DFT results

Rb2LiCoBr6 in P-3m1; r²SCAN+U+rVV10; ΔEf -1.31 eV atom⁻¹
orthorhombic perovskite strontium plumbate; r2SCAN meta-GGA; ΔEf -1.93 eV atom⁻¹ [observed: formation enthalpy = -949.4 kJ/mol (powder, 298.15 K, isoperibol solution calorimetry in 6M HCl)]
MgCu in Pm-3m; r2SCAN meta-GGA; ΔEf -0.06 eV atom⁻¹
Ni8In2As in P4/mmm; r2SCAN meta-GGA; ΔEf -0.12 eV atom⁻¹
TlTaOCl4 in C2; r²SCAN+rVV10; ΔEf -1.87 eV atom⁻¹
HfPd3Zn2 in P-3m1; r2SCAN meta-GGA; ΔEf -0.63 eV atom⁻¹
YFe4Sb2 in P4_2/mnm; r2SCAN meta-GGA; ΔEf -0.19 eV atom⁻¹
TaVFe4 in F-43m; r2SCAN meta-GGA; ΔEf -0.02 eV atom⁻¹